Task: estimate the spin-polarised G₀W₀@HSE06 result for FeMn2O3 (space group C2/m, no. 12) (start: HSE06).
Answer: energy of the lowest unoccupied d state relative to the CBM (G0W0 on HSE06) 1.59 eV

Q: What does r2SCAN meta-GGA give for RhNa2H7 (space group Cmcm, no. 63)?
A: The E_form is -0.29 eV/atom.

Task: estimate the HSEsol result for BeNaAs (space group P-6m2, no. 187).
Answer: magnetization M 0.00 μ_B/atom

Task: estimate the r2SCAN+U result for VKCl3 (space group Pnma, no. 62).
Answer: ρ_calc 2.58 g/cm^3

Task: estimate the DFT (PBE) result for Pt3Rb2S4 (space group Fmmm, no. 69).
Answer: magnetization M 0.00 μ_B/atom

Task: estimate the r2SCAN meta-GGA result for ZrSc2S5 (space group C2/m, no. 12).
Answer: magnetization M 0.00 μ_B/atom

Q: What does r2SCAN+U give for Mn4NiF10 (space group P4_2/mnm, no. 136)?
A: The calculated Eg (direct) is 3.74 eV.

Q: What does HSE06 with spin-orbit coupling give for Cu2MgCaAs2 (space group P4/nmm, no. 129)?
A: The calculated electronic band gap is 0.32 eV.

Task: estimate the r2SCAN+rVV10 result for Hf5Sn2Te2S10 (space group C2/m).
Answer: atomic volume 25.0 Å3/atom

In the lab, Cd3Tm (Cmcm) shows a volume of 22.60 Å³/atom (diffraction).
Q: What does r2SCAN meta-GGA give for Cd3Tm (space group Cmcm, no. 63)?
A: The atomic volume is 22.5 Å3/atom.

Task: estimate the r2SCAN meta-GGA result for Fe3AgSe5 (space group Pc, no. 7).
Answer: magnetization M 0.00 μ_B/atom

Q: What does r2SCAN+rVV10 give for WGaLuO6 (space group P312, no. 149)?
A: The magnetization M is 0.00 μ_B/atom.

Task: estimate the DFT (PBE) result for Sc2EuGe2 (space group I4/mmm, no. 139).
Answer: E_form -0.67 eV/atom

Task: estimate the DFT (PBE) result for ScErSb (space group P4/nmm, no. 129) (remark: 4f moments left out).
Answer: magnetization M 0.10 μ_B/atom

Task: estimate the HSEsol result for AgRbBr3 (space group I4/mmm, no. 139) (spin-unpolarized).
Answer: E_form -0.95 eV/atom

Q: What does r2SCAN+rVV10 give for MgRb2SiS4 (space group Fddd, no. 70)?
A: The magnetization M is 0.00 μ_B/atom.

Task: estimate the the learned potential PET-MAD, at its own relaxed structure and not DFT's result for MgCs2GeSi3 (space group R3m, no. 160).
Answer: volume V after geometry optimisation with a machine-learned force field 30.93 Å3/atom, E_f (MLIP energies, MLIP-relaxed geometries) -0.156 eV/atom and formation energy with respect to competing phases, with relaxations and energies from the same ML interatomic potential 40 meV/atom

Q: What does r2SCAN0 give for Rb2TlYF6 (space group Fm-3m)?
A: The calculated electronic band gap is 6.71 eV.

Q: What does r2SCAN+U give for CsBa2Cr2F9 (space group C2)?
A: The atomic volume is 15.8 Å3/atom.

Task: estimate the HSE06 hybrid DFT result for AuNaO2 (space group C2/c, no. 15).
Answer: calculated electronic band gap 3.28 eV

Q: What does r2SCAN+D4 give for SbO2H5Cl6 (space group C2/c, no. 15)?
A: The E_form is -0.98 eV/atom.

Task: estimate the r2SCAN with independent particles and G0W0's gap, where absorption reaches 1 per μm result for In4AsP3 (space group I-42m) (gap: G0W0, wavelength: 589, thickness: 500).
Answer: E(α = 1 μm⁻¹) 1.14 eV

Task: estimate the r2SCAN meta-GGA result for OsTiBiO6 (space group P312, no. 149).
Answer: ρ_calc 7.84 g/cm^3 and E_coh per atom 5.48 eV/atom

Task: estimate the r2SCAN+rVV10 result for Cr2H9N3 (space group Cmm2, no. 35).
Answer: atomic volume 9.2 Å3/atom

Q: What does r2SCAN meta-GGA give for Al4YGd (space group F-43m, no. 216)?
A: The ρ_calc is 4.82 g/cm^3, the decomposition energy (negative if stable) is 3 meV/atom, the E_coh per atom is 4.32 eV/atom and the electronic density of states at the Fermi level N(EF) is 0.40 per eV per atom.

Task: estimate the DFT (PBE) result for PtZr3 (space group Pm-3n, no. 223).
Answer: E_form -0.57 eV/atom

Task: estimate the DFT (PBE) result for AgMgCe (space group P-62m, no. 189).
Answer: E_form -0.15 eV/atom

In experiments on CsH (B1, Fm-3m), the density is 3.4 g/cm³. In experiments on CsH (Fm-3m), the cohesive energy is 82 kcal/mol.
Task: estimate the r2SCAN meta-GGA result for CsCl-type CsH (space group Pm-3m, no. 221).
Answer: ρ_calc 4.01 g/cm^3, decomposition energy (negative if stable) 15 meV/atom and E_coh per atom 1.75 eV/atom

Q: What does r2SCAN+rVV10 give for Th2TlTe6 (space group Immm, no. 71)?
A: The atomic volume is 35.5 Å3/atom.

As measured, Nb3KO8 (Cmcm) has a volume of 14.91 Å³/atom (diffraction).
Q: What does r2SCAN+rVV10 give for Nb3KO8 (space group P2_1/m, no. 11)?
A: The atomic volume is 15.3 Å3/atom.

Task: estimate the r2SCAN+U result for CoSO4 (space group Pnma).
Answer: calculated electronic band gap 3.80 eV

Q: What does HSE06 hybrid DFT give for Th2IBrCl6 (space group C2, no. 5)?
A: The calculated Eg (direct) is 4.09 eV.